NaAgAl2S4 [Pc] was studied in r²SCAN, where its volume equals 22.2 Å³ per atom.

Within r²SCAN+rVV10, Cs6AsBr2Cl [P21/c] is found to have a volume of 50.1 Å³ per atom.

GdPt3B2 [P6/mmm] was studied in r²SCAN, where its volume equals 14.2 Å³ per atom.

Within HSEsol, ordered Ga0.5Al0.5Sb [P-4m2] is found to have a volume of 28.4 Å³ per atom.

BiOsS [P21/c] was studied in r²SCAN+rVV10, where its volume equals 19.6 Å³ per atom.

HfZrNb2Te2 [P4mm] was studied in GGA-PBE, where its volume equals 24.4 Å³ per atom.

Within r²SCAN, K2Na3Cd5O5F5 [Pmm2] is found to have a volume of 13.8 Å³ per atom.

Within GGA-PBEsol, Zr5Ga3Ge [P63/mcm] is found to have a volume of 18.9 Å³ per atom.

Cs2PbF6 [Amm2] was studied in HSEsol, where its volume equals 19.4 Å³ per atom.

Within r²SCAN, Na2PbS2 [Pbcn] is found to have a volume of 25.3 Å³ per atom.

Within GGA-PBE, MgCoGa2 [P-421m] is found to have a volume of 17.2 Å³ per atom.

Hf3Ti [R3m] was studied in r²SCAN, where its volume equals 21.3 Å³ per atom.

LiMn2F5 [Cmcm] was studied in r²SCAN+U, where its volume equals 13.5 Å³ per atom.

Within GGA-PBE, La5Sn3Br [P63/mcm] is found to have a volume of 31.9 Å³ per atom. When it is measured, the volume is 30.97 Å³/atom (diffraction).

Within r²SCAN+rVV10, Mg3ZrSe4 [R-3m] is found to have a volume of 20.1 Å³ per atom.

Within r²SCAN+U+rVV10, MgMnBrCl3 [Cc] is found to have a volume of 22.8 Å³ per atom.